First-principles data

Within r2SCAN meta-GGA, Ti2GeSi3 in Pmmn is found to have an electrical resistivity at 300 K of 19.0 micro-ohm cm.
PdBa in Cmcm was studied in r2SCAN meta-GGA, where its electrical resistivity at 300 K equals 36.0 micro-ohm cm.
When PtMn3N (Pm-3m) is measured, the resistivity is 109 μΩ cm (film, 5 nm, 295 K, DC four-point probe). PtMn3N antiperovskite was studied in DFT (PBEsol), where its electrical resistivity at 300 K equals 120.0 micro-ohm cm.
In the lab, AlPt (P213) shows a resistivity of 51 μΩ cm (cubic chiral B20 (FeSi type), single crystal, 300 K, electrical transport). B20 AlPt in P213 was studied in PBEsol with spin–orbit coupling, where its electrical resistivity at 300 K equals 31.0 micro-ohm cm.
AlSrSi in P-6m2 was studied in r2SCAN meta-GGA, where its electrical resistivity at 300 K equals 51.0 micro-ohm cm.
Within r2SCAN meta-GGA, MgZn2-type Tc2Th is found to have an electrical resistivity at 300 K of 62.0 micro-ohm cm.
Within r2SCAN meta-GGA, Ga2Ca in P63/mmc is found to have an electrical resistivity at 300 K of 31.0 micro-ohm cm.
NiTbGe3 in Cmmm was studied in r2SCAN meta-GGA, where its electrical resistivity at 300 K equals 29.0 micro-ohm cm.
Within r2SCAN meta-GGA, Zn4Pd13La6 in Im-3m is found to have an electrical resistivity at 300 K of 43.0 micro-ohm cm.
Sn2Zr in Fddd was studied in r2SCAN meta-GGA, where its electrical resistivity at 300 K equals 16.0 micro-ohm cm.
Hf4CN3 in Pm-3m was studied in PBEsol with spin–orbit coupling, where its electrical resistivity at 300 K equals 12.0 micro-ohm cm.
As measured, PtGe2 (Pnnm) has a resistivity of 28.2 μΩ cm. Within r2SCAN meta-GGA, PtGe2 in Pnnm is found to have an electrical resistivity at 300 K of 28.0 micro-ohm cm.